At the HSE06 hybrid DFT level, Li substituting for Mg in CsRbMg2Bi2 (P4mm) (1 in 8) shows a calculated largest E_g near the Fermi energy of 0.828 eV and a calculated gap between the highest occupied and lowest unoccupied levels of 0.000 eV.
At the r2SCAN0 level, a neutral missing zirconium atom (next to 3 S and 3 Se) in Sn₃Zr₂S₅Se₅ (P3m1, #156) (45-site supercell) shows a calculated largest E_g near the Fermi energy of 1.831 eV and a calculated gap between the highest occupied and lowest unoccupied levels of 1.831 eV.
At the LAK level, bismuth on the vanadium site in VTaO₅ (Pnma, #62) (site fraction 1/4) shows a calculated largest E_g near the Fermi energy of 2.184 eV and a calculated gap between the highest occupied and lowest unoccupied levels of 2.184 eV.
At the HSE06 hybrid DFT level, a neutral missing rubidium atom in RbCsSb₂S₄ (C2, #5) (32-site supercell) shows a calculated largest E_g near the Fermi energy of 2.441 eV and a calculated gap between the highest occupied and lowest unoccupied levels of 0.000 eV.
At the r2SCAN meta-GGA level, aluminum on the zinc site (site 1 of 2) in Zn₃Mg₂O₅ (Cm, #8) (site fraction 1/9) shows a calculated largest E_g near the Fermi energy of 1.933 eV and a calculated gap between the highest occupied and lowest unoccupied levels of 0.000 eV. Measurements on Zn0.6Mg0.4O (alloy, wurtzite, P63mc) find an optical gap of 4.35 eV (film, 298 K, approximate, excitonic absorption edge, barrier layers, optical transmittance).
According to mBJ, Cd₃MgS₄ (P3m1, #156) has a calculated largest E_g near the Fermi energy of 2.930 eV and a calculated gap between the highest occupied and lowest unoccupied levels of 2.930 eV.
According to OFR2, SnGe2STe2 (Pm) has a calculated largest E_g near the Fermi energy of 0.821 eV and a calculated gap between the highest occupied and lowest unoccupied levels of 0.821 eV.
At the HSE06 hybrid DFT level, strontium yttrium oxide (I4₁/amd, #141) shows a calculated largest E_g near the Fermi energy of 5.283 eV and a calculated gap between the highest occupied and lowest unoccupied levels of 5.283 eV. In the lab, SrY2O4 (Pnma) shows a band gap of 6.1 eV (vacuum-ultraviolet reflectance).
At the HSE06 hybrid DFT level, Ga₂CaAs₂ (P6₃/mmc, #194) shows a calculated largest E_g near the Fermi energy of 0.441 eV and a calculated gap between the highest occupied and lowest unoccupied levels of 0.441 eV.
At the GW (G₀W₀@r2SCAN) level, a neutral Te interstitial in Cd6Se5Te (Pmm2) (24-atom cell) shows a calculated largest E_g near the Fermi energy of 1.022 eV and a calculated gap between the highest occupied and lowest unoccupied levels of 1.022 eV.
At the HSE06 hybrid DFT level, a neutral missing germanium atom in In₂CdGeN₄ (I-42m, #121) (32-site supercell) shows a calculated largest E_g near the Fermi energy of 1.102 eV, a calculated gap between the highest occupied and lowest unoccupied levels of 1.102 eV, a cell spin magnetic moment of 4 μB and a max. atomic spin moment m_s of 0.617 μB.
At the HSE06 hybrid DFT level, AlPtCoTi (R3m, #160) shows a calculated largest E_g near the Fermi energy of 0.559 eV, a calculated gap between the highest occupied and lowest unoccupied levels of 0.559 eV and a max. atomic spin moment m_s of 1.853 μB.
At the HSE12 level, FeIn₇P₈ (Fmm2, #42) (closely spaced dopants) shows a calculated largest E_g near the Fermi energy of 0.959 eV and a calculated gap between the highest occupied and lowest unoccupied levels of 0.959 eV.
At the DFT (PBEsol) level, bismuth on the mercury site in InHg₂AgS₄ (I-42m, #121) (site fraction 1/8) shows a calculated largest E_g near the Fermi energy of 0.281 eV and a calculated gap between the highest occupied and lowest unoccupied levels of 0.000 eV.
At the HISS level, a neutral Ca vacancy in CaSnAs2O8 (C2/m) (48-atom cell) (remark: doubtful) shows a calculated largest E_g near the Fermi energy of 3.173 eV.
At the HSE06 hybrid DFT level, sodium on the magnesium site in ZnCd₂MgTe₄ (Pmm2, #25) (site fraction 1/4) shows a calculated largest E_g near the Fermi energy of 1.954 eV and a calculated gap between the highest occupied and lowest unoccupied levels of 0.000 eV.
At the HSE06 hybrid DFT level, cadmium on the gallium site (site 3 of 3) in Ga₇P₃As₄ (R3, #146) (site fraction 1/14) shows a calculated largest E_g near the Fermi energy of 1.660 eV and a calculated gap between the highest occupied and lowest unoccupied levels of 0.000 eV.
According to DD-RSH-CAM, bismuth on the yttrium site in scheelite-type yttrium orthovanadate (site fraction 1/4) has a calculated largest E_g near the Fermi energy of 5.174 eV and a calculated gap between the highest occupied and lowest unoccupied levels of 5.174 eV. As measured, undoped YVO4 (I41/amd) has a band gap of 3.78 eV (optical absorption).
At the r2SCANh level, LiNaK₂Te₂ (P-4m2, #115) shows a calculated largest E_g near the Fermi energy of 3.302 eV and a calculated gap between the highest occupied and lowest unoccupied levels of 3.302 eV.
At the DD-r2SCANH level, Zn₇CdS₈ (Pm, #6) shows a calculated largest E_g near the Fermi energy of 3.691 eV and a calculated gap between the highest occupied and lowest unoccupied levels of 3.691 eV.
At the HSE06 hybrid DFT level, a neutral Cd-on-Te antisite (site 3 of 3) in Cd2Zn6S5Te3 (P3m1) (48-atom cell) shows a calculated largest E_g near the Fermi energy of 0.485 eV and a calculated gap between the highest occupied and lowest unoccupied levels of 0.485 eV.
At the HSE06 hybrid DFT level, Cd substituting for Sb in Sb2Te3 (Fdd2) (1 in 12) shows a calculated largest E_g near the Fermi energy of 0.651 eV and a calculated gap between the highest occupied and lowest unoccupied levels of 0.000 eV. As measured, undoped Sb2Te3 (tetradymite, R-3m) has a band gap of 0.3 eV (298 K).
According to DSH, K₄H₃F (Pm-3m, #221) has a calculated largest E_g near the Fermi energy of 6.482 eV and a calculated gap between the highest occupied and lowest unoccupied levels of 6.482 eV.
According to GW (G₀W₀@PBE), yttrium on the lanthanum site in AuLaS₂ (Pbcm, #57) (site fraction 1/8) has a calculated largest E_g near the Fermi energy of 1.951 eV and a calculated gap between the highest occupied and lowest unoccupied levels of 1.951 eV.
According to r2SCAN meta-GGA, a neutral missing sulfur atom in Bi₂Te₂S (P-1, #2) (30-site supercell) has a calculated largest E_g near the Fermi energy of 0.535 eV and a calculated gap between the highest occupied and lowest unoccupied levels of 0.000 eV. As measured, undoped Bi2Te2S (R-3m) has a band gap of 0.22 eV (polycrystal, from the Seebeck coefficient against temperature).
According to HISS, osmium on the ruthenium site in C54 Al₂Ru (site fraction 1/8) (remark: doubtful: the step to a band edge, which was taken from another method's bands, may not hold here) has a calculated largest E_g near the Fermi energy of 0.824 eV and a calculated gap between the highest occupied and lowest unoccupied levels of 0.824 eV. As measured, undoped Al2Ru (Fddd) has a band gap of 0.3 eV (polycrystal, 95% dense, Arrhenius fit of resistivity above 500 K).
At the r2SCAN meta-GGA level, oxygen on the fluorine site in InLaF₆ (Fm-3m, #225) (site fraction 1/24) shows a calculated largest E_g near the Fermi energy of 4.868 eV and a calculated gap between the highest occupied and lowest unoccupied levels of 0.000 eV.
At the GW (G₀W₀@r2SCAN) level, In3GaAl3P7 (Imm2) shows a calculated largest E_g near the Fermi energy of 2.056 eV and a calculated gap between the highest occupied and lowest unoccupied levels of 2.056 eV.
According to HSE06 hybrid DFT, Ag₂CaSe₂ (P-3m1, #164) has a calculated largest E_g near the Fermi energy of 1.500 eV and a calculated gap between the highest occupied and lowest unoccupied levels of 1.500 eV.
According to HISS, BiSc₂LaO₆ (Pmm2, #25) has a calculated largest E_g near the Fermi energy of 5.032 eV and a calculated gap between the highest occupied and lowest unoccupied levels of 5.032 eV.
At the DFT (PBEsol) level, cadmium on the lithium site in ThLiNSe (R-3m, #166) (site fraction 1/8) shows a calculated largest E_g near the Fermi energy of 1.447 eV and a calculated gap between the highest occupied and lowest unoccupied levels of 0.000 eV.
At the HSE06 hybrid DFT level, CdBeSe₂ (Pmn2₁, #31) shows a calculated largest E_g near the Fermi energy of 2.387 eV and a calculated gap between the highest occupied and lowest unoccupied levels of 2.387 eV.